Calculated properties

orthorhombic B3As2Sb (Imm2, orthorhombic) / DFT-PBE / computed band gap 0.85 eV
4H diamond (C) (P63/mmc) / GW (G0W0@PBE) / computed band gap 5.79 eV [expt.: C (diamond, Fd-3m): band gap = 5.45 eV]
rutile titanium(IV) oxide, -0.8% axial strain in the [001] direction / GW (G0W0@PBE) / computed band gap 3.15 eV [expt.: unstrained TiO2 (rutile, P42/mnm): band gap = 3.0 eV (direct)]
hexagonal AgLiO (P6_3/mmc, hexagonal), at the lattice parameters of NaLiO / DFT (LDA) / computed band gap 0.00 eV
Ag3VO4 (C2/c), -2.25% biaxial strain in the (001) plane / hybrid DFT (HSE06) / computed band gap 2.05 eV
orthorhombic PtNi5 (Pmmm, orthorhombic), -3% axial strain in the [001] direction / SCAN / computed band gap 0.00 eV
wurtzite mercury(II) telluride (P6_3mc, hexagonal) / RPBE / computed band gap 0.00 eV [expt.: HgTe (zincblende, F-43m): band gap = 0.0 eV (298 K, zero-gap, direct)]
tetragonal Ba2CaWS6 (I4/m, tetragonal), +1% (100) biaxial strain / DFT-PBE / computed band gap 0.25 eV
tetragonal Mg2CdZnO4 (P4/mmm, tetragonal) / DFT-PBE (remark: doubtful: the gap is so narrow that the bands may be crossed or inverted) / computed band gap 0.13 eV
NiMo (P2/m), on the lattice of NiFe / DFT-PBEsol / computed band gap 0.00 eV
ScGe2SbSe5 (P3m1) / DFT (LDA) / computed band gap 0.57 eV
argutite (germanium oxide) / GW (G0W0@PBEsol) / computed band gap 3.67 eV [expt.: band gap = 4.68 eV (rutile)]
rhombohedral LiMoN2 (R3m, rhombohedral), +1% (10-10) biaxial strain / DFT-PBE / computed band gap 0.00 eV
SnSiS2Se2, 2D sheet, strained -1.2% along both in-plane axes / SCAN / computed band gap 0.39 eV
cubic caesium chloride (CsCl) (Fm-3m, cubic), at the lattice parameters of RbCl / DFT-PBE / computed band gap 5.23 eV [expt.: unstrained CsCl (Pm-3m): band gap = 8.3 eV]
monoclinic H4MnO2Cl2 (C2/m, monoclinic) / HSEsol / computed band gap 4.89 eV
trigonal HfSTe (P3m1, trigonal), -2% axial strain in the [11-20] direction / DFT (r2SCAN) / computed band gap 0.00 eV
orthorhombic PtCu5 (Cmmm, orthorhombic), -2% axial strain in the [001] direction / rev-vdW-DF2 / computed band gap 0.00 eV
TaAsCl, 2D sheet / WC / computed band gap 0.00 eV
trigonal Hf2ZrSSe5 (P3m1, trigonal), +1% (0001) biaxial strain / HSE06@PBE / computed band gap 1.16 eV
tetragonal NaTaSO2 (P4/mmm, tetragonal), -2% (110) biaxial strain / GW (G0W0@PBE) / computed band gap 2.17 eV
rutile vanadium(IV) oxide / revTPSS / computed band gap 0.00 eV [expt.: VO2 (P21/c): band gap = 0.6 eV (298 K)]
corundum (aluminium oxide), under 15 GPa / DFT (LDA) / computed band gap 7.07 eV [expt.: Al2O3 (sapphire, R-3c) at ambient pressure: band gap = 8.86 eV (perpendicular orientation)]
B3NP2 (Imm2), +3% biaxial strain in the (100) plane / GFN1-xTB (tight binding) / computed band gap 1.90 eV